Formula & Space group & lab value & Method & Result \\
\hline
SnSb2Te4 & #186 & - & HSE06 hybrid DFT & theoretical E_g (direct) 0.53 eV \\
CdI2-type SiS2 & - & - & r2SCAN+rVV10 & theoretical E_g (direct) 2.31 eV \\
LiLuAl4C4 (lithium lutetium aluminum carbide) & #164 & - & HSE06 hybrid DFT & theoretical E_g (direct) 2.05 eV \\
SbBrF2 & #29 & - & HSE06 hybrid DFT & theoretical E_g (direct) 4.93 eV; theoretical E_g (with SOC) 4.61 eV \\
SbSiTe3 & #162 & SbSiTe3 (R-3): band gap = 0.6 eV (powder, optical absorption edge) & HSE06+D3 & theoretical E_g (direct) 0.67 eV; density 5.95 g cm⁻³; E_hull (compound itself excluded from the hull) -21 meV/atom \\
YAgS2 (yttrium silver sulfide) & #156 & - & HSE06 hybrid DFT & theoretical E_g (direct) 3.28 eV; theoretical E_g (with SOC) 3.13 eV \\
Cs2Rb6AuIn11 intermetallic & #167 & - & r2SCAN meta-GGA & theoretical E_g (direct) 0.76 eV \\
PtSeS & F-43m & - & HSE06 hybrid DFT & theoretical E_g (direct) 1.81 eV; density 7.61 g cm⁻³; E_hull (compound itself excluded from the hull) 8 meV/atom \\
SrAgP (strontium silver phosphide) & #194 & - & r2SCAN+rVV10 & theoretical E_g (direct) 0.63 eV \\
SOF2 & P21 & - & HSE06+D3 & theoretical E_g (direct) 7.38 eV; E_hull (compound itself excluded from the hull) -27 meV/atom \\
ZnGaPS & #160 & - & HSE06 hybrid DFT & theoretical E_g (direct) 2.85 eV; theoretical E_g (with SOC) 2.75 eV \\
K2B2S5 & Aea2 & - & HSE06 hybrid DFT & theoretical E_g (direct) 3.77 eV; density 1.43 g cm⁻³; E_hull (compound itself excluded from the hull) 6 meV/atom \\
HgTiMoO6 (mercury titanium molybdenum oxide) & #60 & - & r2SCANh & theoretical E_g (direct) 2.99 eV; theoretical E_g (with SOC) 2.88 eV; density 6.77 g cm⁻³; E_hull (compound itself excluded from the hull) 52 meV/atom \\
zinc blende CdSe & #216 & band gap = 1.7 eV (sphalerite, 300 K, direct), density = 5.66 g/cm³ (zinc blende) & HSE06 hybrid DFT & theoretical E_g (direct) 1.47 eV; theoretical E_g (with SOC) 1.34 eV; density 5.48 g cm⁻³; E_hull (compound itself excluded from the hull) -432 meV/atom \\
CdSi7P2 & I-4m2 & - & r2SCAN meta-GGA & theoretical E_g (direct) 0.15 eV \\
delta-GaSe & #186 & GaSe (P63mc): band gap = 2.3 eV (film, 3 layers, 77 K, scanning tunnelling spectroscopy); GaSe (hexagonal): density = 5.03 g/cm³ (300 K) & HSE06+D3 & theoretical E_g (direct) 1.78 eV; theoretical E_g (with SOC) 1.68 eV; density 5.22 g cm⁻³; E_hull (compound itself excluded from the hull) -84 meV/atom \\
Sr4SnBi4 intermetallic & #218 & - & HSE06 hybrid DFT & theoretical E_g (direct) 0.52 eV \\
CdBr & P63/mmc & - & HSE06+D3 & theoretical E_g (direct) 2.89 eV; density 5.35 g cm⁻³; E_hull (compound itself excluded from the hull) 101 meV/atom \\
Y6BeI12 (yttrium beryllium iodide) & #148 & - & HSE06 hybrid DFT & theoretical E_g (direct) 1.03 eV \\
RuOsBe2Ge2 & P4mm & - & HSE06 hybrid DFT & theoretical E_g (direct) 1.01 eV \\
ScSbO3 & #148 & - & HSE06 hybrid DFT & theoretical E_g (direct) 4.92 eV \\
CdZnTeBr2 & Imm2 & - & HSE06 hybrid DFT & theoretical E_g (direct) 2.29 eV \\
Cs5AlO4 & C2/c & - & HSE06 hybrid DFT & theoretical E_g (direct) 3.03 eV \\
BaCuO2 & Cmcm & - & r2SCANh & theoretical E_g (direct) 2.48 eV; theoretical E_g (with SOC) 2.47 eV; density 5.91 g cm⁻³; E_hull (compound itself excluded from the hull) -26 meV/atom \\
AgGaSi2As4 & #82 & - & r2SCAN meta-GGA & theoretical E_g (direct) 0.52 eV \\
RbBiF4 (rubidium bismuth fluoride) & #62 & - & HSE06 hybrid DFT & theoretical E_g (direct) 6.38 eV \\
ZnGeO3 & #62 & - & HSE06 hybrid DFT & theoretical E_g (direct) 3.97 eV; theoretical E_g (with SOC) 3.97 eV \\
BiF3 (bismuth fluoride) & #167 & - & HSE06 hybrid DFT & theoretical E_g (direct) 4.19 eV \\
perovskite NaSbO3 & #62 & NaSbO3 (ilmenite, R-3): band gap = 3.6 eV & HSE06 hybrid DFT & theoretical E_g (direct) 3.02 eV \\
CuSbTe2 & #62 & - & HSE06 hybrid DFT & theoretical E_g (direct) 1.06 eV \\
Bi2(SeO3)2(SeO4) & #15 & - & HSE06 hybrid DFT & theoretical E_g (direct) 5.20 eV; density 5.78 g cm⁻³; E_hull (compound itself excluded from the hull) -22 meV/atom \\
SnSi2O6 & #15 & - & HSE06 hybrid DFT & theoretical E_g (direct) 5.33 eV \\